Simulation summary

Within PET-MAD-S 1.6 (machine-learned potential), tetragonal ZrGeSb (P4/nmm) is found to have an average volume per atom of 21.2 A^3/atom.
Within DFT-r2SCAN, monoclinic Ge$_{2}$Sb$_{2}$S$_{2}$Te$_{3}$ (Cm) (P = 6 GPa) is found to have an average volume per atom of 25.3 A^3/atom.
Within GFN1-xTB (tight binding), tetragonal Y$_{3}$Si$_{6}$N$_{11}$ (P4bm) is found to have an average volume per atom of 12.9 A^3/atom.
alpha-AgF$_{2}$ was studied in r2SCAN+rVV10, where its average volume per atom equals 13.6 A^3/atom. When it is measured, the volume is 13.59 Å³/atom (diffraction).